First-principles data

When trigonal GaLuO$_{3}$ (space group P3m1, No. 156) is calculated with MACE-MPA-0+D3(BJ) (machine-learned potential), the atomic volume is 12.2 Å^3/atom. When AgCu2Al (space group P-6m2) is calculated with PET-OMat-S (machine-learned potential), the atomic volume is 14.2 Å^3/atom. When monoclinic In$_{3}$P$_{2}$As (space group Cm, No. 8) (Cm atomic arrangement with 50% mixed pairs) is calculated with GFN1-xTB (tight binding), the atomic volume is 27.1 Å^3/atom. We ran MACE-MPA-0 (machine-learned potential) on monoclinic ordered Sc$_{0.25}$In$_{0.25}$Ga$_{0.5}$N (space group Pm, No. 6) (uniaxial strain ∥ [100]: +1.5%) and found that its atomic volume is 13.5 Å^3/atom. We ran PBE+D3(BJ) on Bi2SSeTe (space group No. 160) (+1% (0001) biaxial strain) and found that its atomic volume is 29.0 Å^3/atom. When tetragonal GeSb$_{2}$Te$_{4}$ (space group I-4m2, No. 119) is calculated with DFT (PBEsol), the atomic volume is 30.7 Å^3/atom. When hexagonal BP (space group P6$_{3}$/mmc, No. 194) is calculated with DFT-LDA, the atomic volume is 15.5 Å^3/atom. In the lab, BP (F-43m) shows a volume of 11.68 Å³/atom (diffraction). When orthorhombic ordered Mg$_{0.5}$Cd$_{0.5}$F$_{2}$ (space group Cmmm, No. 65) (+1% biaxial strain parallel to (001)) is calculated with DFT (PBEsol), the atomic volume is 13.3 Å^3/atom. We ran SevenNet-0 (machine-learned potential) on trigonal Mo$_{3}$HfN$_{4}$ (space group P-3m1, No. 164) (-1.5% biaxial strain parallel to (0001)) and found that its atomic volume is 10.4 Å^3/atom. When pyrite-type PdS2 (space group Pa-3) is calculated with PET-OMat-S (machine-learned potential), the atomic volume is 17.6 Å^3/atom. In the lab, PdS2 (Pbca) shows a volume of 18.99 Å³/atom (diffraction). We ran optB88-vdW on orthorhombic ordered TiSi$_{0.5}$Ge$_{0.5}$ (space group Pmmm, No. 47) (external pressure of 15 GPa) and found that its atomic volume is 14.0 Å^3/atom. When rhombohedral GeSi$_{3}$C (space group R3m, No. 160) (+3.6% biaxial strain parallel to (0001)) is calculated with rev-vdW-DF2, the atomic volume is 18.1 Å^3/atom. We ran MACE-MPA-0 (machine-learned potential) on Ti2WSi2Ge4 (space group C2) (+1.6% uniaxial strain along [010]) and found that its atomic volume is 15.2 Å^3/atom. When cubic Ga$_{3}$BAs$_{4}$ (space group P-43m, No. 215) is calculated with GFN1-xTB (tight binding), the atomic volume is 21.0 Å^3/atom. We ran PET-MAD-S 1.6+D3(BJ) (machine-learned potential) on trigonal ordered W$_{0.25}$Mo$_{0.75}$S$_{0.75}$Se$_{1.25}$ (space group P3m1, No. 156) and found that its atomic volume is 19.5 Å^3/atom. When rhombohedral ordered W$_{0.5}$Mo$_{0.5}$S$_{1.5}$Se$_{0.5}$ (space group R3m, No. 160) is calculated with rev-vdW-DF2, the atomic volume is 18.5 Å^3/atom. We ran r2SCAN meta-GGA on CsCl-type CuSc and found that its atomic volume is 17.0 Å^3/atom. Experiment gives it a volume of 17.26 Å³/atom (diffraction). We ran MACE-MPA-0+D3(BJ) (machine-learned potential) on M'-TaYO$_{4}$ and found that its atomic volume is 12.4 Å^3/atom. Experimentally, it has a volume of 12.25 Å³/atom (diffraction). We ran DFT (PBEsol) on B2 RuGa (space group Pm-3m) and found that its atomic volume is 13.4 Å^3/atom. When it is measured, the volume is 13.64 Å³/atom (diffraction). When orthorhombic NiLiO$_{2}$ (space group Fddd, No. 70) is calculated with PET-OMat-S (machine-learned potential), the atomic volume is 8.6 Å^3/atom. We ran r2SCAN meta-GGA on TiTaAlC (space group P-6m2) and found that its atomic volume is 14.1 Å^3/atom. We ran PET-OMat-S (machine-learned potential) on rhombohedral AlIn$_{6}$P$_{4}$As$_{3}$ (space group R3m, No. 160) (uniaxial strain ∥ [0001]: +1%) and found that its atomic volume is 27.1 Å^3/atom. When trigonal PtS$_{2}$ (space group P-3m1, No. 164) is calculated with r²SCAN+rVV10 (remark: doubtful: it relaxed to a cell whose proportions differ from the given one's by over 8%), the atomic volume is 18.7 Å^3/atom. In the lab, PtS2 (P-3m1) shows a volume of 18.26 Å³/atom (diffraction). We ran SevenNet-0 (machine-learned potential) on trigonal Ti$_{3}$LaSrLiO$_{9}$ (space group P3m1, No. 156) and found that its atomic volume is 12.1 Å^3/atom. When HfTiO4 (space group Pc) is calculated with SevenNet-0 (machine-learned potential), the atomic volume is 11.8 Å^3/atom. We ran GFN1-xTB (tight binding) on trigonal ordered WS$_{0.75}$Se$_{1.25}$ (space group P3m1, No. 156) and found that its atomic volume is 18.1 Å^3/atom. We ran MACE-MPA-0 (machine-learned potential) on orthorhombic Al$_{5}$Mo$_{3}$ (space group Pmmm, No. 47) (remark: doubtful: it relaxed to a cell whose proportions differ from the given one's by over 8%) and found that its atomic volume is 15.1 Å^3/atom. When In4AlSb5 (space group R3m) is calculated with rev-vdW-DF2, the atomic volume is 35.3 Å^3/atom. We ran DFT (PBEsol) on monoclinic BiLaBaCl$_{8}$ (space group C2, No. 5) (uniaxial strain ∥ [010]: +1%) and found that its atomic volume is 25.8 Å^3/atom. We ran PET-OMAD-S (machine-learned potential) on trigonal ordered In$_{0.5}$Al$_{0.5}$As (space group P3m1, No. 156) (uniaxial strain ∥ [0001]: +1.2%) and found that its atomic volume is 25.6 Å^3/atom. When trigonal ordered Hf$_{1.5}$Ti$_{1.5}$C$_{2}$ (space group P3m1, No. 156) (external pressure of 8 GPa) is calculated with PET-OMAD-S (machine-learned potential), the atomic volume is 13.0 Å^3/atom. When tetragonal HfSiO$_{4}$ (space group I4$_{1}$md, No. 109) is calculated with SevenNet-l3i5 (machine-learned potential), the atomic volume is 10.4 Å^3/atom. Experiment gives HfSiO4 (I41/amd) a volume of 10.73 Å³/atom (diffraction).